{"formula": "GaAl₂P₃", "sg": "P3m1", "xc": "PBEsol", "lattice constant a [Å]": 3.862, "lattice constant c [Å]": 9.456, "density [g/cm³]": 2.945, "mean distance to the nearest neighbour [Å]": 2.363, "shortest distance between two atoms [Å]": 2.360}
{"formula": "ZrN", "sg": "I4/mmm", "case": "C_N, under -3% of biaxial strain in the (001) plane, 25% C", "xc": "PBE", "lattice constant a [Å]": 3.153, "lattice constant c [Å]": 4.713, "mean distance from the doped site to its 6 nearest neighbours [Å]": 2.252, "change in volume per atom [%]": 1.188}
{"formula": "MgC₂", "sg": "I4/mmm", "case": "P_C, 1 in 16", "xc": "PBE", "lattice constant a [Å]": 3.578, "lattice constant c [Å]": 5.778, "mean distance from the doped site to its nearest neighbour [Å]": 1.606, "change in volume per atom [%]": -1.082}
{"formula": "Mo₃ReS₆Se₂", "sg": "Cm", "case": "Cl_S (site 1 of 6), 8.33% Cl", "xc": "PBE+D3(BJ)", "lattice constant a [Å]": 25.44, "lattice constant b [Å]": 3.169, "lattice constant c [Å]": 5.480, "mean distance from the doped site to its 3 nearest neighbours [Å]": 2.686, "change in volume per atom [%]": 1.491}
{"formula": "CuAg₃Cl₄", "sg": "P4̄3m", "case": "Mg_Cu, 1 in 4", "xc": "PBE", "lattice constant a [Å]": 5.931, "mean distance from the doped site to its 4 nearest neighbours [Å]": 2.388, "change in volume per atom [%]": 2.222}
{"formula": "Bi₂Sb₄Te₉", "sg": "P1", "xc": "r2SCAN+D3(BJ)", "lattice constant a [Å]": 4.315, "lattice constant b [Å]": 10.67, "lattice constant c [Å]": 11.43}
{"formula": "ordered WSe₀.₅Te₁.₅", "sg": "P3m1", "case": "Bi_Te (site 3 of 3), 1 in 12", "xc": "rev-vdW-DF2", "lattice constant a [Å]": 3.469, "lattice constant c [Å]": 13.92, "mean distance from the doped site to its 3 nearest neighbours [Å]": 2.875, "change in volume per atom [%]": 0.110}
{"formula": "ordered Hf₀.₅Zr₀.₅N", "sg": "C2/m", "xc": "PBEsol", "lattice constant a [Å]": 10.60, "lattice constant b [Å]": 3.197, "lattice constant c [Å]": 5.547, "density [g/cm³]": 10.69, "mean distance to the nearest neighbour [Å]": 2.245, "β of the conventional cell [°]": 100.1}
{"formula": "α-Ge", "case": "Sn_Ge, 1 in 32", "xc": "PBE", "lattice constant a [Å]": 5.784, "mean distance from the doped site to its 4 nearest neighbours [Å]": 2.633, "change in volume per atom [%]": 1.301}
{"formula": "ordered K₀.₅Rb₀.₅H", "sg": "P4/mmm", "case": "Na_K, 1 in 8", "xc": "r2SCAN", "lattice constant a [Å]": 4.104, "lattice constant c [Å]": 5.805, "mean distance from the doped site to its 6 nearest neighbours [Å]": 2.742, "change in volume per atom [%]": -2.040}
{"formula": "4H-SiC", "sg": "P6₃mc", "case": "under -0.75% of biaxial strain in the (0001) plane", "xc": "PBE", "lattice constant a [Å]": 3.071, "lattice constant c [Å]": 10.17, "measured": "unstrained SiC (4H, P63mc): a = 3.08 Å (may contain about 1 at% Al, X-ray diffraction)"}
{"formula": "ordered Mo₀.₅W₀.₅Se₂", "sg": "P3̄m1", "case": "Sb_Mo, 16.7% Sb", "xc": "PBE+D3(BJ)", "lattice constant a [Å]": 3.320, "lattice constant c [Å]": 25.43, "mean distance from the doped site to its 6 nearest neighbours [Å]": 2.720, "change in volume per atom [%]": 2.302}
{"formula": "CsCl-type CsI", "sg": "Pm3̄m", "xc": "PBEsol", "lattice constant a [Å]": 4.512, "density [g/cm³]": 4.697, "mean distance to the nearest neighbour [Å]": 3.907, "shortest distance between two atoms [Å]": 3.907, "measured": "a = 4.567 Å (CsCl type, powder, 300 K, X-ray diffraction), density 4.51 g/cm³ (cubic, 298 K)"}
{"formula": "ZrTaC₂", "sg": "R3̄m", "xc": "r2SCAN", "lattice constant a [Å]": 3.230, "lattice constant c [Å]": 15.91}
{"formula": "Ni₃Sn", "sg": "Pmmn", "xc": "PBEsol", "lattice constant a [Å]": 4.211, "lattice constant b [Å]": 5.262, "lattice constant c [Å]": 4.485, "density [g/cm³]": 9.853, "mean distance to the nearest neighbour [Å]": 2.523, "shortest distance between two atoms [Å]": 2.502}
{"formula": "BaZnBO₃F", "sg": "P6̄", "xc": "PBE", "lattice constant a [Å]": 5.111, "lattice constant c [Å]": 4.355, "measured": "a = 5.066, c = 4.28 Å (diffraction)"}
{"formula": "LaHg₂", "sg": "P6/mmm", "xc": "PBEsol", "lattice constant a [Å]": 5.020, "lattice constant c [Å]": 3.474, "density [g/cm³]": 11.83, "mean distance to the nearest neighbour [Å]": 3.058, "shortest distance between two atoms [Å]": 2.898, "measured": "a = 4.958, c = 3.64 Å (diffraction)"}
{"formula": "rock-salt VC", "sg": "Fm-3m", "case": "Ti substituting for V, 6.25% Ti", "xc": "LDA", "lattice constant a [Å]": 4.098, "mean distance from the doped site to its 6 nearest neighbours [Å]": 2.072, "change in volume per atom [%]": 0.738}
{"formula": "Ni2GeSi", "sg": "P21", "xc": "LDA", "lattice constant a [Å]": 4.546, "lattice constant b [Å]": 4.475, "lattice constant c [Å]": 4.561, "density [g/cm³]": 7.810, "mean distance to the nearest neighbour [Å]": 2.338, "β of the conventional cell [°]": 91.38}
{"formula": "MoCSi", "sg": "I4mm", "case": "As_C, 1 in 9", "xc": "r2SCAN", "lattice constant a [Å]": 2.995, "lattice constant c [Å]": 8.673, "mean distance from the doped site to its 4 nearest neighbours [Å]": 2.627, "change in volume per atom [%]": 3.278}
{"formula": "ordered SnS₁.₅Te₀.₅", "sg": "R3̄m", "case": "P_Te, 1 in 4", "xc": "PBEsol", "lattice constant a [Å]": 7.669, "lattice constant c [Å]": 17.62, "mean distance from the doped site to its 3 nearest neighbours [Å]": 2.586, "change in volume per atom [%]": -2.171}
{"formula": "YSc3InN5", "sg": "R3m", "xc": "PBE", "lattice constant a [Å]": 3.286, "lattice constant c [Å]": 39.89}
{"formula": "YCI", "sg": "C2/m", "case": "Sc_Y, 12.5% Sc", "xc": "r2SCAN+D3(BJ)", "lattice constant a [Å]": 7.227, "lattice constant b [Å]": 3.866, "lattice constant c [Å]": 10.43, "mean distance from the doped site to its 5 nearest neighbours [Å]": 2.502, "change in volume per atom [%]": -1.248}
{"formula": "ordered Si₀.₅Ge₀.₅", "sg": "P6̄m2", "case": "Bi_Ge, under +0.8% of biaxial strain in the (0001) plane, 1 in 18", "xc": "PBEsol", "lattice constant a [Å]": 3.938, "lattice constant c [Å]": 6.478, "mean distance from the doped site to its 4 nearest neighbours [Å]": 2.669, "change in volume per atom [%]": 0.829}